Calculated properties

crystal  symmetry  theory  remark  theoretical energy gap [eV]  experiment
weberite-type Gd$_{3}$NbO$_{7}$  Cmcm  HSE  -  4.3  -
CuCd$_{2}$InSe$_{4}$  I$\bar{4}$2m  HSE  -  1.0  CuCd2InSe4 (alloy, F-43m): band gap = 1.05 eV
FeCo$_{3}$  P$\bar{6}$m2  revTPSS  -  0.0  -
ordered Sr$_{0.5}$Ca$_{0.5}$H$_{2}$  P2$_{1}$/m  HSE  -  4.1  -
Sr$_{4}$Bi$_{2}$O  I4mm  GW (G0W0@HSE06)  -  2.0  -
AgCdGaTe$_{3}$  I$\bar{4}$2d  G0W0 with spin-orbit coupling  -  1.1  -
SnVO(PO4)  P-1  r²SCAN+U  -  1.1  -
ordered Hg$_{0.5}$Cd$_{0.5}$Te$_{0.25}$Se$_{0.75}$  C2  QSGW  -  1.0  -
AgHg$_{2}$GaSe$_{4}$  I$\bar{4}$2m  HSE  -  0.6  -
InSiSe$_{3}$  P$\bar{3}$1m  HSE  -  1.7  -
V$_{6}$GeP  Pm$\bar{3}$  r²SCAN  -  0.0  -
OsAl2  I4/mmm  r²SCAN  -  0.5  -
LaAgZnAs$_{2}$  P3m1  DD-RSH-CAM with spin-orbit coupling  -  0.5  -
K4P2O6·4H2O  P21/c  HSE  -  5.7  -
Sr$_{2}$(CN$_{2}$)F$_{2}$  P$\bar{3}$m1  HSE  -  5.0  -
alpha-B  -  r²SCAN+rVV10  -  1.6  B (phase not stated): band gap = 1.5 eV (0 K)
antimonselite (Sb$_{2}$Se$_{3}$)  -  r²SCAN+rVV10  -  1.1  band gap = 1.2 eV (orthorhombic, 0 K, approximate)
Bi$_{2}$(SO$_{3}$)$_{2}$(SO$_{4}$)  C2/c  GW (G0W0@r²SCAN)  -  6.0  -
ordered Ba$_{0.2}$Sr$_{0.8}$TiO$_{3}$  P4/mmm  HSE  -  3.3  Ba0.2Sr0.8TiO3 (alloy, Pm-3m): smallest direct gap = 3.63 eV (film, optical transmission)
Rb$_{2}$TeSe$_{2}$  Cmc2$_{1}$  HSE  -  1.5  -
Cs$_{2}$AgAlF$_{6}$  Fm$\bar{3}$m  DD-r²SCANH with spin-orbit coupling  -  8.5  -
ordered Hg$_{0.8}$Cd$_{0.2}$Te  P3m1  HSE  without spin-orbit coupling  0.2  Hg0.8Cd0.2Te (alloy, F-43m): band gap = 0.16 eV (298 K, optical absorption)
AgPbF6  P-1  r²SCANh  -  2.2  -
LaNiCd  Cmcm  GGA-PBEsol  -  0.0  -
Hf2Ni3Ga5  Cmc21  r²SCAN  -  0.0  -
Hg3AsBr3  Pnma, no. 62  HSE  -  1.6  -
Mn$_{23}$FeO$_{32}$  P$\bar{1}$  r²SCAN+U  -  1.2  -
Sr$_{2}$NiGa  R3m  r²SCAN+rVV10  -  0.0  -
Cs2CeCl6  Fm-3m  r²SCAN  -  2.0  -
Li$_{8}$Bi$_{2}$Te  I4/mmm  HSE  -  1.2  -
Hf$_{3}$SiO$_{8}$  P$\bar{4}$3m  evGW0  -  6.8  -
Sr$_{4}$Sb$_{2}$O  I4/mmm  HSE  -  1.9  -